Calculated properties

According to optB88-vdW, Nb2PtNi (P4/mmm) has a heat of formation of -0.43 eV/atom.

At the PET-MAD-S 1.6+D3(BJ) (machine-learned potential) level, FrGaS2 (C2/c) shows a Voigt–Reuss–Hill shear modulus of 8.78 GPa, an E_Hill of 22.83 GPa, a ν_H of 0.300, a v_L (polycrystal) of 2.585 km s⁻¹, a v_t (polycrystal) of 1.382 km s⁻¹ and a Θ_D (elastic) of 144.4 K.

According to HSE06, Ba2ZnWO6 (barium zinc tungstate) (Fm-3m) has a theoretical energy gap of 4.59 eV.

At the r2SCAN level, In4AlBi2Sb3 (P1) shows a mean separation ⟨d⟩ between bismuth and its 4 closest neighbors of 2.889 Å.

At the r2SCAN level, Rh2PtCu2Al3 (Cmm2) shows a mean atomic volume of 13.4 Å³/atom.

According to r2SCAN, Al3As2Sb (P3m1) (at 4 GPa) has a lowest zone-centre optic mode frequency (negative when imaginary) of 36.47 cm⁻¹, a lattice thermal conductivity (κ_xx + κ_yy + κ_zz)/3 at 300 K of 30.21 W m⁻¹ K⁻¹, a lattice contribution to the thermal conductivity normal to the c axis at 300 K of 37.07 W m⁻¹ K⁻¹ and an average lattice thermal conductivity of the isotopically pure crystal at 300 K of 30.44 W m⁻¹ K⁻¹.

According to vdW-DF-C09, ReSTe (F-43m) (remark: doubtful: it includes the strain energy of another functional's geometry) has a heat of formation of -0.51 eV/atom.

According to r2SCAN, Zr6MoW3 (Amm2) (remark: without LO-TO splitting) has an ω_max(Γ) of 213 cm⁻¹.

At the PBEsol level, InGaAl2O6 (R-3) (-0.5% uniaxial strain along [0001]) shows a mean atomic volume of 10.5 Å³/atom.

According to PET-OMat-S (machine-learned potential), ordered In0.4Ga0.4Al0.2As (R3m) has an elastic tensor component C44 of 27.62 GPa, a ν_H of 0.263, a H_V (empirical estimate) of 4.648 GPa, a v_L (polycrystal) of 4.418 km s⁻¹, a v_t (polycrystal) of 2.504 km s⁻¹ and a Θ_D (elastic) of 279.6 K.

According to r2SCAN, SrMgAlNbO6 (F-43m) has an onset of the high-absorption region (α ≥ 10/μm) of 4.206 eV, a reflectance at 589 nm of 14.18 %, a refractive index at 589 nm of 2.208, an imaginary refractive index (589 nm) of 0.000, a refractive index at 193 nm of 1.526 and an imaginary refractive index (193 nm) of 0.775.

According to HSE06, VGeO4 (I-4) (-3% uniaxial strain along [001]) has a theoretical energy gap of 2.69 eV.

According to MACE-MPA-0 (machine-learned potential), CsLiH2 (R3m) (remark: without LO-TO splitting) has an ω_max(Γ) of 833 cm⁻¹.

At the PET-OMAD-S (machine-learned potential) level, La3AlO (Pm-3m) shows a mean atomic volume of 25.1 Å³/atom.

At the PBEsol level, GaAl2B2N5 (Imm2) (remark: without LO-TO splitting) shows an ω_max(Γ) of 985 cm⁻¹.

At the BEEF-vdW level, MoAs2 (molybdenum diarsenide) (P-6m2) shows a mean atomic volume of 19.5 Å³/atom. When MoAs2 (C2) is measured, the volume is 16.77 Å³/atom (diffraction).

According to LDA, OsRuP4 (P2/m) has a mean atomic volume of 14.2 Å³/atom.

At the PET-OMat-S+D3(BJ) (machine-learned potential) level, IO2F (iodyl fluoride) (Cc) (+2% biaxial strain in the (010) plane) (remark: without LO-TO splitting) shows an ω_max(Γ) of 855 cm⁻¹.

According to PBEsol, ordered PbSnSe0.5Te1.5 (R-3m) has a Voigt–Reuss–Hill shear modulus of 29.02 GPa, an E_Hill of 72.32 GPa, an elastic tensor component C11 of 84.75 GPa, an elastic tensor component C12 of 21.47 GPa, an elastic tensor component C13 of 36.70 GPa and an elastic tensor component C33 of 68.36 GPa.

At the HSE06 level, NaCaLuF6 (P3) shows a theoretical E_g^dir of 9.826 eV.

At the r2SCAN+SOC level, D022 NbNi3 (-0.5% uniaxial strain along [110]) shows a mean atomic volume of 12.0 Å³/atom. When unstrained NbNi3 (I4/mmm) is measured, the volume is 12.14 Å³/atom (diffraction).

At the N12-SX level, MgCa2F6 (P-31m) (+3% uniaxial strain along [0001], other dimensions held) shows a theoretical E_g^dir of 9.191 eV.

According to HSE06, α-B (R-3m) (at 5 GPa) has a theoretical energy gap of 2.03 eV. In the lab, B (phase not stated) at ambient pressure shows a band gap of 1.55 eV (298 K).

According to PBEsol, NbNi2In (P4/mmm) has a heat of formation of -0.15 eV/atom.

According to r2SCAN+SOC, ordered Ta0.5Nb0.5V2 (F-43m) (on the lattice of ZrNbV4) has an electronic DOS in a window of about ±0.2 eV centered on the Fermi energy of 1.617 states/eV per atom.

According to TASK, LiScSSe (Cc) (remark: doubtful) has a reciprocal of the direction-averaged inverse hole effective mass of 3.495 m0.

At the HSE06 level, K2PtS2 (Cmc21) shows a mean atomic volume of 25.1 Å³/atom. Measurements on K2PtS2 (Immm) find a volume of 23.82 Å³/atom (diffraction).

According to r2SCAN, LaTiAs2 (R-3m) has a basal-plane ρ_e-ph at 300 K of 38.78 uOhm cm, a phonon resistivity ρ_ph parallel to c at T = 300 K of 31.88 uOhm cm, an electron-phonon mass enhancement parameter λ of 0.344 and a mean free path of electrons at 300 K of 4.768 nm.

According to RPA@r2SCAN, VAl (P2_1/m) has a heat of formation of -0.26 eV/atom.

At the GAM level, Ni2AgAl3 (Cmmm) (remark: without LO-TO splitting) shows an ω_max(Γ) of 358 cm⁻¹.

According to HISS, ZrTiSi (P-62m) has a theoretical energy gap of 0.00 eV.

At the r2SCAN+rVV10 level, Zr4NiGa (I422) shows a theoretical energy gap of 0.00 eV.